DFT results

PBEsol run on TiV3C2AsP in Cm finished: computed band gap = 0.00 eV
PBEsol run on RuZnO4 in P2/c, (001) surface, 5.0 Å film finished: computed band gap = 0.00 eV
SCAN+rVV10 run on KGaSe2 in C2/c finished: computed band gap = 2.80 eV
MS0 run on Pb2SnSeTe2 in P3m1, (11-20) slab, 6.7 Å thick layer finished: computed band gap = 0.67 eV
HSE06 run on PdZn5 in Amm2 finished: computed band gap = 0.00 eV
HSE06 run on Rb2ZrCl4Br2 in I4/m, (101) slab, 6.0 Å thick layer finished: computed band gap = 4.69 eV; vs experiment: bulk Rb2ZrCl4Br2 (alloy, Fm-3m): optical gap = 3.78 eV (optical band gap)
r2SCAN run on V3PtN in C2/m, (100) slab, 4.4 Å thick layer finished: computed band gap = 0.00 eV
HSE06 run on UPdGa in P-62m finished: computed band gap = 0.00 eV
HSE06 run on LaSnO in P4/nmm, (100) slab, 4.0 Å thick layer finished: computed band gap = 0.00 eV
PBEsol run on Mg2Cd4Y3Ag3 in Imm2 finished: computed band gap = 0.00 eV
HSE06 run on ScPd2Pb in Fm-3m, (110) slab, 4.7 Å thick layer finished: computed band gap = 0.00 eV
HSE06 run on Ru5Ir in P-62m, (10-10) slab, 8.1 Å thick layer finished: computed band gap = 0.00 eV